First-principles data

MgTe (space group F-43m)
functional: PBE+D3(BJ)
Hill-averaged Poisson ratio: 0.361
longitudinal sound velocity vl (polycrystalline): 3.730 km s⁻¹
vt (polycrystal): 1.740 km s⁻¹
Debye temperature ΘD from the average sound velocity: 181.9 K

Li2AuBi (space group F-43m)
functional: PBEsol
atomic volume: 18.7 A^3/atom
observed: volume 18.38 Å³/atom (diffraction)